When hexagonal Laves phase Al<sub>2</sub>Zr is calculated with PET-OMat (a learned potential that was trained on PBE), at its own relaxed structure and not DFT's, the ΔH<sub>f</sub> is -0.54 eV atom⁻¹. In experiments on it, the formation enthalpy is -147 kJ/mol (give or take 0.024, at 298 K, from a review of thermodynamic studies).
When fluorite-type AuGa<sub>2</sub> is calculated with HSE06+D3, the G (polycrystalline average) is 25.2 GPa, the orientation-averaged Young's modulus is 70.0 GPa, the Poisson coefficient ν in the isotropic approximation is 0.389, the C<sub>11</sub> is 123 GPa, the C<sub>12</sub> is 95.7 GPa and the C<sub>13</sub> is 95.7 GPa.
When MoPt2-type Pt<sub>2</sub>V is calculated with PBEsol, the lattice parameter a is 2.707 Å, the unit-cell parameter b is 3.784 Å and the lattice constant c is 8.301 Å. In experiments on Pt2V (Immm), a = 2.724 Å (X-ray powder diffraction, on the paper's own axes).
We ran LDA on Heusler AlMn<sub>2</sub>V and found that its magnetic moment is 0.48 μ_B/atom. As measured, it has a saturation moment per atom of 0.5 μB (L2_1 Heusler).
When O<sub>4</sub>VYb [No. 141] is calculated with HSEsol, the theoretical lowest direct bandgap is 4.57 eV. Measurements on it find a band gap of 3.79 eV (optical absorption).
When zircon-type AsO<sub>4</sub>Y (on the r2SCAN structure) is calculated with HLE17, the theoretical lowest direct bandgap is 4.63 eV.
We ran r2SCANh on rock-salt PbSe [No. 225] (remark: of the electrons alone, at long wavelengths) and found that its n is 3.97 and its Δn is 0.000. As measured, it has a refractive index of 4.8 (rock salt, 300 K).
We ran r2SCAN+D4 on δ-MoN [No. 186] and found that its lattice parameter a is 5.720 Å and its lattice constant c is 5.625 Å. In the lab, MoN (P63mc) shows a = 5.725, c = 5.608 Å (hexagonal, superstructure cell with doubled axes).
When O<sub>4</sub>PTb [No. 141] is calculated with vdW-DF2, the volume is 12.8 Å³/atom. Experiment gives O4PTb (I41/amd) a volume of 12.19 Å³/atom (diffraction).
When beta-Ti3Au [Pm-3n] is calculated with AM05, the magnetic moment is 0.00 μ_B/atom.
When Ga<sub>5</sub>Gd<sub>3</sub>O<sub>12</sub> [No. 230] is calculated with r2SCAN+rVV10, the E<sub>coh</sub> is 5.94 eV atom⁻¹.
When Br<sub>5</sub>Pb<sub>2</sub>Rb [No. 140] is calculated with PBE, the lattice parameter a is 8.566 Å and the lattice constant c is 15.354 Å. Experiment gives it a = 8.43, c = 14.5 Å (K3_4).
When EuGeK<sub>2</sub>Se<sub>5</sub> [No. 14] is calculated with r2SCAN0, the theoretical lowest direct bandgap is 3.01 eV. Measurements on EuGeK2Se5 (P21/c) find a band gap of 1.84 eV (monoclinic).
We ran MS2 on orthorhombic Cs<sub>2</sub>O<sub>4</sub>S (remark: without LO-TO splitting) and found that its highest optical phonon frequency at Γ is 1124 cm-1.
We ran PET-OMat, harmonic, on a structure that the potential relaxed and DFT didn't on NTi (remark: without LO-TO splitting) and found that its highest optical phonon frequency at Γ is 487 cm-1.
We ran SCAN on pyrophanite (MnTiO3) [R-3] and found that its ΔH<sub>f</sub> is -2.83 eV atom⁻¹. Measurements on MnTiO3 (R-3) find a formation enthalpy of -1358.5 kJ/mol (298 K).
When beta-O<sub>3</sub>U [No. 4] is calculated with PBE0, the theoretical lowest direct bandgap is 4.14 eV. Experiment gives O3U (P21) a band gap of 2.17 eV (experimental value quoted from Idriss).
When Ag8SiS6 [Pna21] is calculated with r2SCAN+D3, the volume is 19.2 Å³/atom. When it is measured, the volume is 19.59 Å³/atom (diffraction).
We ran AM05 on Td-Te<sub>2</sub>W (remark: it relaxed far from the starting structure) and found that its lattice parameter a is 3.431 Å, its unit-cell parameter b is 6.247 Å and its lattice constant c is 22.837 Å. In experiments on it, a = 3.496, b = 6.282, c = 14.073 Å (orthorhombic Td, earlier experimental lattice parameter, on the paper's own axes).
When AlB2-type B<sub>2</sub>Mg [No. 191] is calculated with PET-MAD (a learned potential that was trained on r2SCAN), at its own relaxed structure and not DFT's, the ΔH<sub>f</sub> is -0.20 eV atom⁻¹. As measured, it has a formation enthalpy of -55.66 kJ/mol (calorimetry).
When rhombohedral perovskite AlO<sub>3</sub>Pr is calculated with HSE06, the static dielectric constant κ is 23.5. Experiment gives it a static permittivity of 25 (approximate).
We ran B3LYP on spinel-type C<sub>4</sub>HgK<sub>2</sub>N<sub>4</sub> and found that its lattice parameter a is 13.055 Å. Experimentally, it has a = 12.79 Å (H1_1 (spinel type), diffraction).
We ran optB88-vdW on spinel Cr<sub>2</sub>NiO<sub>4</sub> [No. 227] and found that its magnetic moment is 0.57 μ_B/atom. In the lab, it shows a saturation moment per atom of 0.043 μB (spinel).
When S<sub>3</sub>TaTl [No. 62] is calculated with RPBE (remark: it relaxed far from the starting structure), the theoretical lowest direct bandgap is 1.10 eV. As measured, it has a band gap of 0.78 eV (chain structure of edge-sharing double octahedra, powder, optical measurement).